DFT results

| formula | space group | method | remark | atomic volume [Å^3/atom] | experimental value |
|---|---|---|---|---|---|
| monoclinic Si₂CGe | Cm | PET-MAD-S 1.6 (machine-learned potential) | - | 16 | - |
| tetragonal MoCoGa | I4mm | PET-OMat-S (machine-learned potential) | - | 13 | - |
| Ba2Ag2Al2GaSn3 | C2 | r2SCAN | - | 26 | - |
| tetragonal CsK₂AsO₄ | I4̄2m | HSE06 | - | 21 | - |
| tetragonal Y₂Ge₃N₄O₃ | P4̄2₁m | r²SCAN+D3(BJ) | - | 13 | - |
| monoclinic Ba₄ZnHgO₆ | Cc | MACE-MPA-0 (machine-learned potential) | - | 20 | - |
| monoclinic Au₆Sn₂Bi | C2/c | PBEsol | - | 21 | - |
| ZnRhF6 | R-3 | PET-OMat-S (machine-learned potential) | - | 13 | - |
| tetragonal BaIn₆Al₂ | P4/mmm | HSE06 | - | 27 | - |
| brannerite-type UTi₂O₆ | - | PBEsol | - | 12 | volume 12.45 Å³/atom (diffraction) |
| AuAg4Al | Cmmm | MACE-MPA-0 (machine-learned potential) | - | 17 | - |
| monoclinic KAgCl₃ | C2/c | r2SCAN | - | 28 | - |
| orthorhombic GeSeTe | I2₁2₁2₁ | PET-MAD-S 1.6 (machine-learned potential) | - | 32 | - |
| MgY2Cd4 | C2/m | PBEsol | - | 23 | - |
| tetragonal IrRh₂Zn | I4̄m2 | r2SCAN | - | 14 | - |
| tetragonal La₂NiPtPd₄B | I4mm | PBEsol | - | 16 | - |
| orthorhombic LuCuO₃ | Pnma | r2SCAN | - | 11 | - |
| SrYAgSSe2 | Cmcm | PBEsol | - | 24 | - |
| Sr4CaZn | P4/mmm | PBEsol | - | 42 | - |
| tetragonal AgCd₂AlS₄ | I4̄2m | r²SCAN-L | - | 23 | - |
| monoclinic Mg₆YSc₃Co₄ | Cm | HSE06 | - | 20 | - |
| monoclinic Sc₄GeO₈ | C2/m | HSE06 | - | 12 | - |
| trigonal CsKSnF₆ | P3m1 | LDA | - | 16 | - |
| orthorhombic W₂Pt₃Pd | Pmm2 | r2SCAN | - | 15 | - |
| orthorhombic CuFeCoGe₂ | Pmma | vdW-DF2 | - | 14 | - |
| orthorhombic Cu₂SnS₃ | Cmc2₁ | MACE-MPA-0+D3(BJ) (machine-learned potential) | - | 19 | Cu2SnS3 (Cc): volume 20.11 Å³/atom (diffraction) |
| hexagonal GaB₅N₆ | P6̄2m | r²SCAN+rVV10 | - | 10 | - |
| tetragonal Ta₄Ir | I4/m | PET-MAD-S 1.6 (machine-learned potential) | - | 17 | - |
| triclinic HfZrTa₂W₄C₈ | P1̄ | PET-OMAD-S (machine-learned potential) | - | 11 | - |
| monoclinic La₄B₂O₂N₃ | Cm | PBEsol | - | 14 | - |
| orthorhombic GdLuTi₄Ir₄ | Cmmm | SevenNet-0 (machine-learned potential) | doubtful: it relaxed to a cell whose proportions differ from the given one's by over 8% | 19 | - |
| Nb3Mo3PbSi | R3 | HSE12 | - | 16 | - |